## Ca<sub>2</sub>Ir (#225)
DFT (PBEsol) results
elastic stiffness constant C<sub>44</sub>: 12.98 GPa
Voigt-Reuss-Hill Poisson ratio ν<sub>VRH</sub>: 0.322
longitudinal sound velocity v<sub>l</sub> (polycrystalline): 3.714 km/s
speed of sound (shear waves, polycrystal): 1.903 km/s
elastic-constant Debye temperature T<sub>D</sub>: 214.4 K

## Fe2Co (P-3m1)
SevenNet-l3i5 (machine-learned potential) results
lowest ω<sub>opt</sub>(Γ) (< 0 if imaginary): 74.40 1/cm

## AlRu (#11), at the lattice parameters of AlCu
r2SCAN meta-GGA results
remark: doubtful: a control may not isolate what it is meant to, or may not be quite as described
average DOS within approximately ±0.4 eV of the Fermi level: 0.706 states/eV per atom
Drude plasma energy ħω_p averaged over directions: 5.081 eV
ρ<sub>0λ</sub> averaged over transport directions: 8.560 10⁻¹⁶ Ω m²

## PtCuAl<sub>6</sub> (#123)
PET-MAD-S 1.6 (machine-learned potential) results
bulk modulus K: 117 GPa

## AlBN<sub>2</sub> (#26), (001)-plane biaxial strain: -0.5%
HSE06 hybrid DFT results
computed direct band gap: 6.154 eV

## V<sub>2</sub>Pd<sub>8</sub>NiRu (#12), +0.8% [010] uniaxial strain
DFT (PBEsol) results
atomic volume: 14 Å^3/atom

## Y6WO12 (R-3), +2.4% uniaxial strain along [0001]
PET-MAD-S 1.6 (machine-learned potential) results
E(ε) − E(0): 4.843 meV/atom
uniaxial stress σ (positive in tension): 4.665 GPa

## Ba<sub>2</sub>HfZrO<sub>6</sub> (#123), (001)-plane biaxial strain: -0.8%
r2SCAN meta-GGA results
atomic volume: 14 Å^3/atom

## MgC<sub>2</sub> (#136)
DD-r2SCANH results
computed band gap: 4.7 eV

## InAlPAs (#25), (010)-plane biaxial strain: -1.2%
MACE-MPA-0+D3(BJ) (machine-learned potential) results
atomic volume: 24 Å^3/atom

## RaPbSO<sub>6</sub> (#149)
r2SCAN meta-GGA results
low-frequency dielectric constant: 15

## AcHgO6I (P312), +3% biaxial strain in the (10-10) plane, other dimensions held
DD-RSH-CAM results
computed band gap: 4.4 eV

## Rh3Sn (Pm-3m)
HSE06 hybrid DFT results
lowest ω<sub>opt</sub>(Γ) (< 0 if imaginary): 136.3 1/cm

## LuZrTi4Co6 (I4/mmm)
PET-OMat-S (machine-learned potential) results
remark: without LO-TO splitting
maximum zone-center phonon frequency (no LO-TO splitting): 289 1/cm

## YZr<sub>2</sub>Al (#123)
HSE06 hybrid DFT results
bulk modulus K: 80 GPa

## Y<sub>3</sub>GaO<sub>6</sub> (#36), at a pressure of 12 GPa
r2SCAN meta-GGA results
low-frequency dielectric constant: 11

## AgBi<sub>3</sub>Se<sub>6</sub> (#2)
DFT (PBEsol) results
computed band gap: 0.0 eV

## LiSrP (#187), +2.4% biaxial (11-20) strain at constant perpendicular cell length
HSE06 hybrid DFT results
computed band gap: 1.3 eV

## Cu2NiGeS4 (I-4)
HSE06 hybrid DFT results
computed band gap: 0.0 eV
measured: Cu2NiGeS4 (I-4): band gap 1.8 eV (film)

## Ir<sub>5</sub>Ru<sub>3</sub> (#123)
HISS results
computed band gap: 0.0 eV

## baddeleyite-type TaNO, (010)-plane biaxial strain: +1.6%
PBE0+SOC results
computed direct band gap: 4.025 eV
measured: unstrained TaNO (P21/c): smallest direct gap 2.67 eV (powder, optical)

## InGa<sub>3</sub>N<sub>4</sub> (#160)
DFT (PBEsol) results
remark: without LO-TO splitting
maximum zone-center phonon frequency (no LO-TO splitting): 709 1/cm

## CaHfSe3 (P-1)
r2SCAN+rVV10+SOC results
remark: doubtful: it includes the strain energy of another functional's geometry
formation enthalpy: -1.7 eV atom⁻¹

## MnFe<sub>2</sub>Si (#225), (110)-plane biaxial strain: +1.6%
HSE06 hybrid DFT results
average DOS within approximately ±0.2 eV of the Fermi level: 0.328 states/eV per atom
near-E<sub>F</sub> spin polarization: -23.06 %
largest single-site spin moment (m<sub>max</sub>): 3.734 μB

## MgBeSn<sub>2</sub>P<sub>2</sub>As<sub>2</sub> (#1)
SevenNet-0 (machine-learned potential) results
atomic volume: 24 Å^3/atom

## Ba<sub>5</sub>Bi<sub>2</sub>OTe (#123)
SCAN0 results
computed direct band gap: 1.748 eV

## Ga<sub>5</sub>P<sub>4</sub>Sb (#160)
SG4 results
formation enthalpy: -0.3 eV atom⁻¹

## alpha-PbO2 (Pbcn), +0.5% uniaxial strain along [100]
PET-OMAD-S+D3(BJ) (machine-learned potential) results
atomic volume: 13 Å^3/atom
measured: unstrained PbO2 (Pbcn): volume 13.49 Å³/atom (diffraction)

## In3AlAs2Sb2 (P3m1), -1% uniaxial strain along [0001]
DFT (PBEsol) results
lowest ω<sub>opt</sub>(Γ) (< 0 if imaginary): 24.81 1/cm

## GaAsSiS (#156)
SevenNet-l3i5+D3(BJ) (machine-learned potential) results
atomic volume: 22 Å^3/atom

## orthorhombic BaScAgTeSe2 (#36)
DFT (PBEsol) results
remark: doubtful
low-frequency dielectric constant: 26

## HfWIn<sub>4</sub> (#216)
HSE03 results
average DOS within approximately ±0.2 eV of the Fermi level: 0.743 states/eV per atom